orthorhombic TlRbGeCl5Br [Imm2] was studied in PBEsol, where its polycrystalline transverse sound velocity equals 1.353 km s⁻¹ and its ΘD (elastic) equals 150.2 K.
Within r²SCAN, A15 SnNb3 [Pm-3n] (+1% uniaxial strain along [111]) is found to have a mean atomic volume of 18.7 Å³/atom. In the lab, unstrained SnNb3 (Pm-3n) shows a volume of 18.49 Å³/atom (diffraction).
Within rev-vdW-DF2, trigonal SnZr2S2Se4 [P3m1] is found to have a mean atomic volume of 24.8 Å³/atom.
rhombohedral BP [R-3m] was studied in HSE06 (remark: doubtful: it includes the strain energy of another functional's geometry), where its energy relative to zinc blende equals 110.0 meV per atom.
tetragonal Ir4GeSi [P4/mmm] was studied in r²SCAN, where its density of electronic states g(E) within roughly 0.2 eV on either side of the Fermi level equals 0.814 states/eV per atom.
monoclinic Pb6S2TeSe3 [Cm] was studied in r²SCAN (remark: doubtful), where its electron effective mass equals 0.15 m0.
Within r²SCAN, hexagonal Mn2N [P63/mmc] (at 4 GPa) is found to have a density of electronic states g(E) within roughly 0.2 eV on either side of the Fermi level of 0.810 states/eV per atom.
Within PBEsol, monoclinic Cd2SrRb2S4 [C2/m] (-2% biaxial strain in the (001) plane) (remark: without LO-TO splitting) is found to have a highest-frequency Γ mode without LO–TO splitting of 299 cm⁻¹.
tetragonal SnSc2MgN4 [I-42m] was studied in PET-OMat-S (machine-learned potential), where its minimum optical phonon frequency ω_min at the Γ point (imaginary modes negative) equals 183.3 cm⁻¹.
Within rigid-ion Morse (force field), rhombohedral MgSiO3 [R32] is found to have a bulk modulus B of 215 GPa. Experimentally, MgSiO3 (Ca-poor pyroxene) has a bulk modulus of 108 GPa (adiabatic).
tetragonal Mo2TiHf [P4/mmm] was studied in HSE06, where its heat of formation equals 0.11 eV atom⁻¹.
Within PET-OMat-S (machine-learned potential), AuSbTe [C2/c] (remark: without LO-TO splitting) is found to have a highest-frequency Γ mode without LO–TO splitting of 150 cm⁻¹. When it is measured, the highest zone-centre phonon is 159 cm⁻¹ (micro-Raman).
Within r²SCAN, orthorhombic K4FrBr5 [Immm] is found to have a mean atomic volume of 39.6 Å³/atom.
Within r²SCAN, hexagonal ZrHf3 [P-6m2] is found to have a heat of formation of 0.00 eV atom⁻¹.
Within MACE-MPA-0 (machine-learned potential), Sr3ZrAl2O9 [P-3m1] is found to have a bulk modulus B of 151 GPa.
hexagonal ZnTe [P6422] (+1.5% uniaxial strain along [0001]) was studied in r²SCAN, where its minimum optical phonon frequency ω_min at the Γ point (imaginary modes negative) equals 51.76 cm⁻¹.
Within LDA (VWN), rhombohedral AuAg3S2 [R-3m] is found to have a computed energy gap of 1.49 eV.
orthorhombic HgCdMg2S2Se2 [Pmm2] (+3% biaxial strain in the (010) plane) was studied in r²SCAN, where its mean atomic volume equals 26.7 Å³/atom.
trigonal BaSbAsO6 [P312] (at 4 GPa) was studied in SevenNet-l3i5+D3(BJ) (machine-learned potential), where its mean atomic volume equals 14.3 Å³/atom.
monoclinic NbRb2CsSe3Te [Cm] (+1% uniaxial strain along [010]) was studied in PBEsol, where its mean atomic volume equals 38.1 Å³/atom.
Within PET-OMat-S (machine-learned potential), monoclinic Zn3PI3 [Pm] (-2.4% uniaxial strain along [100]) is found to have a mean atomic volume of 30.7 Å³/atom.
monoclinic La2YLuPSbBi2 [Pm] was studied in r2SCAN+SOC, where its computed energy gap equals 0.00 eV.
tetragonal BeCN2 [I-4m2] (-2% uniaxial strain along [001]) was studied in HSE06, where its computed energy gap equals 5.10 eV.
monoclinic FeCaOS [P21] (+2.4% biaxial strain in the (100) plane) was studied in PBEsol+SOC, where its largest local magnetic moment (spin contribution) equals 3.211 Bohr magnetons and its max. abs. orbital moment on a single atom equals 0.112 Bohr magnetons.